DFT results

HgPbS (space group Pmn21); r²SCAN; mean electronic relative permittivity 9.964; long-wavelength refractive index (mean over directions) 3.157
NbRhGe (space group F-43m); GGA-PBEsol (remark: doubtful); mean electronic relative permittivity 22.83; long-wavelength refractive index (mean over directions) 4.778
K3PbSe3 (space group C2/m); GGA-PBEsol (remark: doubtful); mean electronic relative permittivity 6.502; long-wavelength refractive index (mean over directions) 2.550
ZnV2O6 (zinc metavanadate) (space group Amm2), +1% biaxial strain in the (001) plane; EV93; mean electronic relative permittivity 3.931; long-wavelength refractive index (mean over directions) 1.983
Cs3RbPd2Te4 (space group C2), at 4 GPa; r2SCAN+D3(BJ)-ATM (remark: doubtful); mean electronic relative permittivity 6.987; long-wavelength refractive index (mean over directions) 2.643
SrPdO3 (space group P63mc); DFT-LDA; mean electronic relative permittivity 5.697; long-wavelength refractive index (mean over directions) 2.387
CsNaPdH2 (space group I4mm); r2SCAN+D3(BJ)-ATM (remark: doubtful); mean electronic relative permittivity 6.787; long-wavelength refractive index (mean over directions) 2.605
TiGeO4 (space group I-4m2); r2SCAN+D3(BJ); mean electronic relative permittivity 4.863; long-wavelength refractive index (mean over directions) 2.205; birefringence (extraordinary less ordinary index) 0.024
Ca3TaN3 (space group Cmcm); GGA-PBEsol (remark: doubtful: two programs disagree under PBEsol); mean electronic relative permittivity 10.43; long-wavelength refractive index (mean over directions) 3.229
HfGeO4 (hafnium germanate) (space group I-4m2); r2SCAN+D3(BJ); mean electronic relative permittivity 3.912; long-wavelength refractive index (mean over directions) 1.978; birefringence (extraordinary less ordinary index) 0.014
CsAuZnSe2 (space group Cmme), +1.12% shear strain between [001] and [100]; r2SCAN+D4; mean electronic relative permittivity 5.323; long-wavelength refractive index (mean over directions) 2.307
SiO2 (silica) (space group I-4); r²SCAN; mean electronic relative permittivity 2.062; long-wavelength refractive index (mean over directions) 1.436; birefringence (extraordinary less ordinary index) 0.002 [experimental value: SiO2 (amorphous): electronic permittivity = 2.13 (293 K, square of refractive index); SiO2 (quartz): refractive index = 1.544 (at 589 nm, single tabulated index); SiO2 (quartz, P3121): size of the birefringence = 0.009 (amethyst quartz)]
ordered Ga0.25Al0.75As (space group Pmm2); r²SCAN; mean electronic relative permittivity 8.916; long-wavelength refractive index (mean over directions) 2.986 [experimental value: Ga0.25Al0.75As (alloy, F-43m): refractive index = 3.08 (film, at 1310 nm, m-line grating coupling)]
ZnGa2O4 (zinc gallate) (space group Imma); GGA-PBEsol; mean electronic relative permittivity 4.478; long-wavelength refractive index (mean over directions) 2.116 [experimental value: ZnGa2O4 (Fd-3m): electronic permittivity = 3.78 (single crystal, infrared ellipsometry), refractive index = 1.91 (spectroscopic ellipsometry)]
GaSbO4 (gallium antimonate) (space group C2/m), on the lattice of ScSbO4; GGA-PBEsol (remark: doubtful); mean electronic relative permittivity 4.999; long-wavelength refractive index (mean over directions) 2.236
ordered Ga0.75Al0.25P (space group I-42m); r2SCAN+D4; mean electronic relative permittivity 8.775; long-wavelength refractive index (mean over directions) 2.962
CsCdHgGaSe4 (space group C2); r2SCAN+D4; mean electronic relative permittivity 5.491; long-wavelength refractive index (mean over directions) 2.343
La4Se3O4 (space group Amm2), -0.8% biaxial strain in the (010) plane; r²SCAN (remark: doubtful: the k-mesh, or the interpolation on it, may be too coarse); mean electronic relative permittivity 7.939
ordered CsGeTe0.5Se0.5S2 (space group P1); GGA-PBEsol; mean electronic relative permittivity 5.474; long-wavelength refractive index (mean over directions) 2.340
BaRhO6I (space group P312); AM05; mean electronic relative permittivity 4.956; long-wavelength refractive index (mean over directions) 2.226; birefringence (extraordinary less ordinary index) -0.566
Sc4GaAlN6 (space group Amm2); GGA-PBEsol (remark: doubtful); mean electronic relative permittivity 11.09; long-wavelength refractive index (mean over directions) 3.330
K4Ca4Bi3As (space group I4mm); GGA-PBEsol (remark: doubtful); mean electronic relative permittivity 6.874; long-wavelength refractive index (mean over directions) 2.622
Zn6S3Te2Se (space group C2); r²SCAN; mean electronic relative permittivity 6.469; long-wavelength refractive index (mean over directions) 2.543
RbCsMgCl4 (space group I4mm); GGA-PBEsol; mean electronic relative permittivity 2.726; long-wavelength refractive index (mean over directions) 1.651; birefringence (extraordinary less ordinary index) -0.017
K3YI6 (space group R-3); GGA-PBEsol; mean electronic relative permittivity 3.259; long-wavelength refractive index (mean over directions) 1.805; birefringence (extraordinary less ordinary index) 0.051
Na2HgCl2Br2 (space group C2); GGA-PBEsol; mean electronic relative permittivity 3.427; long-wavelength refractive index (mean over directions) 1.851
ordered Si0.75Ge0.25N (space group Pm); DFT-LDA; mean electronic relative permittivity 5.497; long-wavelength refractive index (mean over directions) 2.345
Fr2LuAgI3Br3 (space group Fmm2); AM05; mean electronic relative permittivity 4.056; long-wavelength refractive index (mean over directions) 2.014
Li2Ca2Br3Cl3 (space group P1); r²SCAN; mean electronic relative permittivity 2.884; long-wavelength refractive index (mean over directions) 1.698
Na3Li3TePo2 (space group Imm2); GGA-PBEsol; mean electronic relative permittivity 5.220; long-wavelength refractive index (mean over directions) 2.285
Na2HgSnSSe3 (space group Cm); GGA-PBEsol (remark: doubtful); mean electronic relative permittivity 6.176; long-wavelength refractive index (mean over directions) 2.485
perovskite strontium germanate, at 10 GPa; HLE16; mean electronic relative permittivity 4.008; long-wavelength refractive index (mean over directions) 2.002; birefringence (extraordinary less ordinary index) 0.000